Simulation summary

## rhombohedral magnesium germanium nitride [R3m], +1.5% (0001) biaxial strain, out-of-plane dimension fixed
PET-OMat-S (machine-learned potential) results
remark: without LO-TO splitting
highest-frequency Γ mode without LO–TO splitting: 768 1/cm

## tetragonal Pb2SSe [P4/mmm], +2% uniaxial deformation along [001], cell otherwise fixed
DFT-PBEsol results
remark: without LO-TO splitting
highest-frequency Γ mode without LO–TO splitting: 88 1/cm

## InGaSb2 [P3m1], at 3 GPa
PET-OMAD-S (machine-learned potential) results
remark: without LO-TO splitting
highest-frequency Γ mode without LO–TO splitting: 214 1/cm

## zinc-blende BP [F-43m]
DFT-PBEsol results
remark: without LO-TO splitting
highest-frequency Γ mode without LO–TO splitting: 810 1/cm
experimental value: highest zone-centre phonon = 794 cm⁻¹ (zinc blende, 300 K, Raman scattering)

## indium nitride, -1.5% uniaxial deformation along [0001], cell otherwise fixed
AM05 results
remark: without LO-TO splitting
highest-frequency Γ mode without LO–TO splitting: 570 1/cm
experimental value: InN (F-43m): highest zone-centre phonon = 457 cm⁻¹ (film, Raman scattering)

## orthorhombic lanthanum dititanate [Cmc21], ε_biax = -0.5% in the (010) plane
SevenNet-l3i5+D3(BJ) (machine-learned potential) results
remark: without LO-TO splitting
highest-frequency Γ mode without LO–TO splitting: 787 1/cm

## tetragonal Ni2Zn2SbAs [P4mm], uniaxial strain ε = -0.5% along [001]
DFT-PBEsol results
remark: without LO-TO splitting
highest-frequency Γ mode without LO–TO splitting: 237 1/cm

## hexagonal Al2NP [P-6m2]
optB88-vdW results
remark: without LO-TO splitting
highest-frequency Γ mode without LO–TO splitting: 732 1/cm